Simulation summary

monoclinic YAu2Cu3O6 (C2/m, no. 12) by PBEsol (remark: doubtful) → orientationally averaged effective hole mass (harmonic average) 2.289 m_e
monoclinic Zr4PbSiN2 (P2/m, no. 10) by HSE06 → frequency of the lowest Γ-point optical mode (negative values denote imaginary frequencies) -51.60 cm⁻¹
cubic lithium (Li) (Im-3m, no. 229) by r2SCAN-L → average volume per atom 18 Å³/atom [experiment: volume = 21.05 Å³/atom (20 K, diffraction)]
tetragonal Al4P3Bi (I-42m, no. 121) by r2SCAN → conduction-band effective mass 0.25 m_e
tetragonal MnGaGe (P4/nmm, no. 129), AFM stacking of FM (110) layers by PBEsol → computed electronic band gap 0.0 eV
tetragonal SrAuNiBiSb (P4/nmm, no. 129) by PBEsol → enthalpy of formation -0.5 eV/atom
Ag7Cd (Fmmm) by PET-OMAD-S (machine-learned potential) → enthalpy of formation 0.0 eV/atom
rhombohedral Co2AgGe4 (R-3m, no. 166) by r2SCAN → elastic stiffness c33 227.1 GPa, elastic stiffness c44 32.87 GPa, Hill-averaged Poisson ratio 0.334, longitudinal sound speed in the polycrystalline material 4.659 km/s, polycrystalline shear wave velocity 2.327 km/s, Debye temperature from elastic constants 311.0 K